First-principles data

When ZrNbC₂ (R3̄m) is calculated with r2SCAN, the bulk modulus B is 271 GPa.

In the lab, B6O (R-3m) shows a bulk modulus of 230 GPa (polycrystal). When β-B₆O is calculated with r2SCAN, the bulk modulus B is 236 GPa.

When Fe3InO6 (P-3m1) is calculated with r2SCAN+rVV10, the bulk modulus B is 194 GPa.

When SnV₂O₆ (P321) is calculated with r2SCAN, the bulk modulus B is 215 GPa.

When KBaAuTe (P4/nmm) is calculated with r2SCAN, the bulk modulus B is 22 GPa.

We ran r2SCAN on PdPtZn₂ (P4/mmm) and found that its bulk modulus B is 179 GPa.

We ran r2SCAN+rVV10 on In₂UO₆ (P321) and found that its bulk modulus B is 156 GPa.

We ran r2SCAN+rVV10 on Cs2Ag2PaTe4 (C222) and found that its bulk modulus B is 21 GPa.

We ran r2SCAN on GaTiPN₄ (I4̄) and found that its bulk modulus B is 159 GPa.

When MgScAlO4 (rhombohedral YbFe2O4-type layered, R-3m) is measured, the bulk modulus is 143 GPa (300 K, high-pressure synchrotron powder XRD). When MgScAlO₄ (R3m) is calculated with r2SCAN, the bulk modulus B is 180 GPa.

When V₂MoO₄ (Cc) is calculated with r2SCAN+U, the bulk modulus B is 195 GPa.

We ran PBEsol on TaVRu2 (I4/mmm) and found that its bulk modulus B is 263 GPa.

We ran r2SCAN on MgMn₂GaGe₂ (P4mm) and found that its bulk modulus B is 68 GPa.

We ran r2SCAN+rVV10 on ThTe₂ (P4/nmm) and found that its bulk modulus B is 62 GPa.

When Sr₂CoN₂ (I4/mmm) is calculated with r2SCAN, the bulk modulus B is 76 GPa.

When NaLiNb₂O₄ (P3̄m1) is calculated with r2SCAN, the bulk modulus B is 165 GPa.